r2SCAN meta-GGA predicts that B3PAsSb (Cm) (-0.8% uniaxial strain along [100]) has a lattice constant a of 11.29 Å, a lattice constant b of 3.428 Å, a lattice constant c of 4.866 Å, a density of 5.067 g/cm³, a mean distance to the nearest neighbour of 2.024 Å and a shortest distance from Sb to its first shell of neighbours of 2.212 Å.
DFT (PBEsol) predicts that MgHfSiO5 (Cc) (at p = 4 GPa) (remark: without LO-TO splitting) has a top optical phonon of 995 cm⁻¹.
HSE06 hybrid DFT gives NaBSiS4 (I-4) a calculated band gap of 4.6 eV.
r2SCANh+SOC predicts that the bismuth selenide Bi2Se3 (P2_1/m) has a calculated smallest direct gap of 1.093 eV. In the lab, Bi2Se3 (layered, ambient-pressure phase, R-3m) shows a band gap of 0.16 eV (optical).
r2SCAN+rVV10 predicts that Ir5Co3 intermetallic (P4/mmm) has a net moment of 0.8 μB per atom.
SevenNet-l3i5 (machine-learned potential) gives GaAl3As3Sb (Cm) an elastic Debye temperature of 298.1 K.
HSE06 hybrid DFT gives the scandium rubidium oxide ScRbO2 (R-3m) a calculated smallest direct gap of 2.388 eV.
r2SCAN meta-GGA predicts that Ti2NiAl9 intermetallic (P-1) has an energy of formation of -0.3 eV per atom.
SOGGA11-X predicts that the calcium vanadium oxide Ca2V2O7 (P-1) has a calculated band gap of 6.8 eV. As measured, it has a band gap of 2.67 eV (powder, UV-visible absorption edge).
DFT (PBEsol) predicts that the hafnium zirconium titanium nitride Hf2ZrTiN4 (P3m1) has an energy of formation of -1.8 eV per atom.
r2SCAN meta-GGA predicts that Ti3Cu intermetallic (P4/mmm) has a lattice constant a of 2.888 Å, a lattice constant c of 7.526 Å, a density of 5.482 g/cm³ and a mean distance to the nearest neighbour of 2.734 Å. Measurements on it find a = 4.158, c = 3.594 Å (tetragonal).
r2SCAN+D3(BJ) predicts that the titanium selenide TiSe3 (Cmcm) (remark: without LO-TO splitting) has a top optical phonon of 338 cm⁻¹.